Calculated properties

DFT-r2SCAN predicts that ordered Ge0.7Sn0.3 (space group Imm2) (remark: without LO-TO splitting) has a highest optical phonon frequency at Γ of 266 cm^-1. DFT-PBEsol gives titanium molybdenum nitride (TiMo3N4) (space group P-6m2) a bulk modulus of 353 GPa. DFT-r2SCAN predicts that Rb2Na3LiH6 (space group C2) has a static k value of 12.6. DFT-PBEsol predicts that lanthanum rhodium copper carbide (La2RhCuC) (space group P4/mmm) has an in-plane ρ_0 × λ (⊥ c) of 19.04 10⁻¹⁶ Ω m², a ρλ along the c-axis of 15.89 10⁻¹⁶ Ω m², a Poisson's ratio (Voigt–Reuss–Hill average) of 0.321, a longitudinal acoustic velocity (polycrystalline average) of 4.573 km s⁻¹, an aggregate shear-wave velocity V_S of 2.350 km s⁻¹ and a Debye temperature from elastic constants of 284.1 K. PET-OMAD-S (machine-learned potential) gives ScNi2Si2 (space group I4/mmm) a bulk modulus of 148 GPa. DFT-HSE06 predicts that BiNbO4 (space group C2/c) has a calculated energy gap of 3.76 eV. When BiNbO4 (phase not stated) is measured, the band gap is 2.6 eV. DFT-HSE06 predicts that Sr2AlO3H (space group I4mm) (-3% (110) biaxial strain) has a calculated energy gap of 5.32 eV. PBEsol+DMFT gives HfVS2Se2 (space group P2/m) a calculated energy gap of 0.00 eV. DFT-r2SCAN predicts that MgRuCuSi (space group F-43m) has a DOS near E_F (about ±0.2 eV) of 0.412 states/eV per atom, a Fermi velocity averaged over the Fermi surface of 6.689 10⁵ m/s, a polarization-averaged intraband plasma energy of 6.352 eV and a direction-averaged ρλ of 8.836 10⁻¹⁶ Ω m². DFT-PBEsol predicts that sodium tellurate (space group I-42m) has a m_e* of 0.66 m_0. DFT-r2SCAN gives LaBiO2S (space group P21/m) an E_f of -2.22 eV per atom. DFT-r2SCAN gives lithium ruthenium fluoride (LiRuF6) (space group R-3) a density of 3.743 g/cm3, a mean nearest-neighbour (NN) spacing of 1.885 angstrom and a unit cell dimension c of 13.50 angstrom. Experiment gives it a = 5.074, c = 13.524 Å (299 K, synchrotron powder XRD).